- SnGe2SeTe2 [P3m1], +1.8% shear strain between [0001] and [1-100]: DFT-LDA average nearest-neighbour interatomic distance 2.820 Å, minimum first-shell coordination distance d$_{min}$ of Sn 2.821 Å, d$_{max}$ from Sn to its first coordination shell 2.829 Å
- AuAg2Cu2In7 [P2], -1% biaxial strain in the (001) plane: DFT (PBEsol) V/N 19.7 Å3/atom
- CdSn$_{5}$O$_{6}$, 2D form: TPSS (remark: doubtful) CBM depth below vacuum 3.07 eV
- Ti$_{3}$C$_{2}$F [P$\bar{4}$m2]: r2SCAN meta-GGA computed E$_{gap}$ 0.00 eV
- Co$_{3}$Au$_{3}$Sb$_{2}$ [P4mm]: PET-OMat-S (machine-learned potential) V/N 16.9 Å3/atom
- ordered HgSe$_{0.5}$Te$_{0.5}$ [R3m]: DFT (PBE) (remark: doubtful) V/N 33.8 Å3/atom
- Fe$_{2}$Co$_{2}$PtNi [P4mm]: MACE-MPA-0 (machine-learned potential) lowest zone-center optical phonon frequency (negative if imaginary) 98.51 cm^-1
- MnFeCo$_{3}$Pd$_{3}$ [P4mm]: PET-OMat-S (machine-learned potential) formation energy from the elements -0.04 eV/atom
- Ga3PAs2 [Cm], +2.4% uniaxial strain along [001], other dimensions held: GLLB-SC harmonic mean of the directional hole effective masses 0.135 m_e
- BaSb$_{2}$ [P2$_{1}$/m]: DFT (PBEsol) minimum first-shell coordination distance d$_{min}$ of Sb 2.903 Å, d$_{max}$ from Sb to its first coordination shell 2.940 Å
- YScIn$_{2}$N$_{4}$ [R$\bar{3}$m], ordered R$\bar{3}$m structure with 0% unlike-atom pairs: DFT (PBEsol) energy relative to the R3m ordering 1.773 meV per atom
- KNaFeF$_{4}$ [I4mm], external pressure of 3 GPa: PBE0 net magnetic moment μ 0.00 μB/atom
- SnSi$_{5}$ [P3m1]: GFN1-xTB (tight binding) lowest zone-center optical phonon frequency (negative if imaginary) 51.77 cm^-1
- rock-salt ZrN [Fm-3m]: PW91 V/N 12.2 Å3/atom; vs experimental value: volume 11.99 Å³/atom (diffraction)
- BaCaMn2Bi4 [P4mm], -1% biaxial strain in the (100) plane: DFT (PBEsol) (remark: not the ground state) spin polarization P close to the Fermi level -13.44 %, maximum site-projected spin moment 3.617 μ_B, strain energy E$_{s}$ 1.283 meV per atom, half-trace of the in-plane stress tensor (compression negative) -0.667 GPa
- K2AgInCl6 [Fm-3m]: HSE06@PBE computed E$_{gap}$ 2.23 eV
- Cd5SSe2Te2 [R3m]: DFT (PBE) unit cell dimension a 4.466 Å, c 54.75 Å, theoretical density 5.306 g/cm³, average nearest-neighbour interatomic distance 2.685 Å, minimum first-shell coordination distance d$_{min}$ of Se 2.675 Å, d$_{max}$ from Se to its first coordination shell 2.714 Å
- InPNi2O6 [R3]: CHGNet 0.3.0 (machine-learned potential) elastic tensor component C$_{44}$ 43.07 GPa, VRH Poisson's ratio 0.367, aggregate compressional wave velocity V$_{P}$ 6.433 km s⁻¹, transverse acoustic velocity v$_{T}$ in polycrystalline form 2.946 km s⁻¹, Debye temperature from elastic constants 458.4 K
- In$_{4}$AlGaTe$_{6}$, 2D form: DFT (PBE) (remark: doubtful) VBM depth below vacuum 5.44 eV
- HfSi$_{5}$C$_{4}$Ge$_{2}$ [Pmm2], +1.6% (100) biaxial strain, out-of-plane dimension fixed: DFT (PBE) DOS within ~0.4 eV of E$_{F}$ 0.189 states/eV per atom, half-trace of the in-plane stress tensor (compression negative) 4.914 GPa
- ZrTi$_{2}$N$_{3}$ [C2/c]: LAK (remark: doubtful: it includes the strain energy of another functional's geometry) energy relative to the Immm ordering 0.563 meV per atom
- CoPt [Pm$\bar{3}$m]: r2SCAN meta-GGA net magnetic moment μ 1.23 μB/atom; vs experimental value: CoPt (CuAu type, P4/mmm): saturation moment per atom 1 μB (0 K, ordered state)
- galena (lead sulfide): DFT (PBE) G$_{H}$ 30.31 GPa, Hill Young's modulus E$_{H}$ 76.39 GPa, elastic tensor component C$_{11}$ 125.5 GPa, elastic tensor component C$_{12}$ 16.77 GPa, elastic tensor component C$_{44}$ 20.06 GPa; vs experimental value: shear modulus 33 GPa (cubic, polycrystal, 293 K), Young's modulus 84 GPa (cubic, polycrystal, 293 K, isotropic average from single-crystal data), C11 127 GPa (rock salt, 300 K), C12 29.8 GPa (galena, single crystal, 298 K), C44 24.8 GPa (cubic)
- HfZrCoP [Pm]: DFT-LDA DOS within ~0.2 eV of E$_{F}$ 0.767 states/eV per atom
- WN2 [P63/mmc], +2.4% uniaxial strain along [0001], other dimensions held: PBE0@PBE computed lowest direct band-gap energy E$_{dir}$ 2.996 eV
- B1 barium sulfide, external pressure of 3 GPa: DFT-LDA V/N 29.4 Å3/atom; vs experimental value: BaS (Fm-3m) at ambient pressure: volume 32.58 Å³/atom (diffraction)
- SrAl$_{2}$ZrO$_{6}$ [P4/mmm]: HSE06 hybrid DFT computed lowest direct band-gap energy E$_{dir}$ 3.791 eV
- Li2O [Pn-3m], at 2 GPa: PET-OMat-S (machine-learned potential) V/N 11.7 Å3/atom; vs experimental value: Li2O (Fm-3m) at ambient pressure: volume 8.22 Å³/atom (diffraction)
- Ti$_{3}$C$_{2}$ MXene [P6$_{3}$/mmc]: DFT (PBEsol) unit cell dimension a 3.041 Å, c 14.98 Å, theoretical density 4.640 g/cm³, average nearest-neighbour interatomic distance 2.075 Å, minimum first-shell coordination distance d$_{min}$ of C 2.050 Å, d$_{max}$ from C to its first coordination shell 2.174 Å
- Li2TiMoO6 [P4/mmm]: revPBE (remark: doubtful) DOS within ~0.2 eV of E$_{F}$ 0.072 states/eV per atom
- AgCu$_{2}$Sn [R3m], external pressure of 8 GPa: LAK DOS within ~0.2 eV of E$_{F}$ 0.198 states/eV per atom
- HfMo$_{2}$VO$_{8}$ [P$\bar{4}$m2]: optB88-vdW DOS within ~0.4 eV of E$_{F}$ 0.512 states/eV per atom, spin polarization P close to the Fermi level 18.70 %, maximum site-projected spin moment 1.183 μ_B